Simulation summary

Task: estimate the DFT-r2SCAN result for ZrPt2Ag [P4/mmm].
Answer: ΔEf -0.8 eV atom⁻¹

Task: estimate the DFT-PBEsol result for RuAl7 [P4/mmm].
Answer: bulk resistivity at room temperature 13 micro-ohm cm

Q: What does GW (G0W0@r2SCAN) give for Cs2CaCd2Te4 [C2/m]?
A: The theoretical min. direct gap is 2.816 eV.

Task: estimate the mBEEF result for rubidium hexachloroplumbate [P-3m1].
Answer: mean atomic volume 31 Å3/atom
Measurements on Rb2PbCl6 (Fm-3m) find a volume of 29.43 Å³/atom (diffraction).

Q: What does DFT-PBEsol give for W2NiSi [P4/mmm]?
A: The softest optical mode frequency at q = 0 (negative if unstable) is -52.52 cm^-1.

Q: What does DFT-PBEsol give for Fr5CuO2Te [P4/mmm] (-3% biaxial strain in the (110) plane, other dimensions held) (remark: without LO-TO splitting)?
A: The highest phonon wavenumber at q = 0 (without LO–TO splitting) is 634 cm^-1.

Task: estimate the DFT-r2SCAN result for NbWMo2 [Imm2].
Answer: unit cell dimension a 3.184 angstrom, b 4.504 angstrom, lattice parameter c 9.043 angstrom, ρ_calc 12.00 g/cc and average nearest-neighbour interatomic distance 2.745 angstrom

Q: What does PET-OMAD-S (machine-learned potential) give for NaBrF2 [P63/mmc] (at 4 GPa) (remark: without LO-TO splitting)?
A: The highest phonon wavenumber at q = 0 (without LO–TO splitting) is 543 cm^-1.

Task: estimate the DFT-PBEsol result for zinc sulfide [P3m1].
Answer: mean atomic volume 19 Å3/atom
In experiments on ZnS (16-layer polytype, P63mc), the volume is 19.78 Å³/atom (diffraction).

Task: estimate the DFT-HSE06 result for Y2HfN3 [C2/m].
Answer: mean atomic volume 13 Å3/atom

Task: estimate the PET-MAD-S 1.6 (machine-learned potential) result for In2NAs [P3m1] (-1.5% biaxial strain in the (10-10) plane).
Answer: strain energy 4.544 meV/atom and average in-plane stress (tensile positive) -2.253 GPa

Q: What does mBJ give for aluminum niobate [I41md]?
A: The me* is 3.28 m₀.